First-principles data

AgZnGaS3 [Cm], (010) surface, 7.6 Å film by PBEsol -> specific surface energy 0.40 J/m²
tetragonal scheelite BVO [I4_1/a] by PET-OMAD-S (machine-learned potential) -> volume 12.6 Å³ per atom [experiment: BiVO4 (Pbcn): volume = 13.51 Å³/atom (diffraction)]